Calculated properties

H-type La2Si2O7 in P-1, #2 by r2SCAN meta-GGA => lattice constant a 6.820 Å, lattice constant b 6.875 Å, lattice constant c 12.52 Å; vs experimental value: a = 6.811, b = 6.866, c = 12.502 Å (single crystal, single-crystal diffraction, on the paper's own axes)